Computed values

Ge3As2Te6 [C2/m]
functional: rev-vdW-DF2
net moment: 0.0 μB/atom

Ba2Sr2SiTe2 [I2_12_12_1, orthorhombic]
functional: r2SCAN+rVV10
volume: 36 Å³/atom

3R-LaCuO2
functional: HSE06
theoretical band gap: 3.9 eV

V4Au2C3 [C2/m, monoclinic]
functional: r2SCAN
bulk modulus: 207 GPa

ordered Mg0.5Zn0.5O [P4/mmm, tetragonal]
functional: HSE06
theoretical least direct gap: 4.68 eV
density: 5.30 g/cm³
measured: Mg0.5Zn0.5O (alloy, P63mc): band gap = 4.5 eV (film)

Ba3SnS5 [P4/ncc, tetragonal]
functional: r2SCAN+rVV10
theoretical band gap: 2.3 eV

BaLaSiO3N [P2_12_12_1, orthorhombic]
functional: an estimate of Ce³⁺'s light (r2SCAN+U ΔSCF and a learned potential's force constants, scaled to measurement)
estimated energy of Ce³⁺'s 5d-4f emission: 2.64 eV

KNaLiTlF6 [P2_1, monoclinic]
functional: r2SCAN
volume: 15 Å³/atom

La2TeO6 [P2_1, monoclinic]
functional: derived from HSE06, and from the study of self-trapping (r2SCAN, with the carrier's self-interaction removed), with any spin-orbit correction
theoretical band gap, with any spin-orbit shift, less the depth of the self-trapped electron's level: 1.99 eV

K2(NO2)(NO3) [Pmc2_1, orthorhombic], (1 1 0) face
functional: r2SCAN
ionization energy: 4.7 eV

AgMn14S14At [C2, monoclinic]
functional: HSE06
density: 3.69 g/cm³
energy above competing phases: 51 meV/atom

MnCo2Al4 [R-3m]
functional: r2SCAN
volume: 13 Å³/atom

Mn5FeCr6N12 [P4/mmm]
functional: r2SCAN
energy of formation: -0.7 eV/atom

LiDyO2 [P2_1/c, monoclinic]
functional: r2SCAN
remark: 4f levels left out
theoretical least direct gap: 4.65 eV

PbSiC2 [Pna2_1, orthorhombic]
functional: r2SCAN
volume: 14 Å³/atom

Li6CdZn5V5SbO24 [P1, triclinic]
functional: PBEsol
theoretical band gap: 3.1 eV

AlZr3Ge2Te3 [Pmmn, orthorhombic]
functional: r2SCAN
bulk modulus: 88 GPa

Ir2Au4Be2Al [I4/mmm, tetragonal]
functional: r2SCAN
volume: 14 Å³/atom

BaNd2S4 [Pnma, orthorhombic]
functional: r2SCAN+rVV10
remark: 4f moments left out
net moment: 0.0 μB/atom

ilmenite-type NiMnO3 [R-3]
functional: r2SCAN+U
net moment: 0.2 μB/atom
measured: saturation moment per atom = 0.088 μB (298 K, room temperature, not ground state)

InGa3(BO3)4 [R32, rhombohedral]
functional: r2SCAN+rVV10
density-of-states mass of the electrons: 0.48 mₑ
density-of-states mass of the holes: 11.04 mₑ
electrons' least distance to the next band, among the states near their edge: 3.61 eV
electron mass in the lightest direction: 0.45 mₑ
electron mass in the heaviest direction: 0.57 mₑ
distance from the electrons' edge to the other spin's: 0.00 eV

Sc3AsS3 [I4_132, cubic]
functional: r2SCAN+rVV10
volume: 21 Å³/atom

I-Cu2WS4 [I-42m]
functional: r2SCAN
shear modulus: 16 GPa
Young's modulus: 39 GPa

CsSb2O4(PO4) [C2/m]
functional: r2SCAN
net moment: 0.0 μB/atom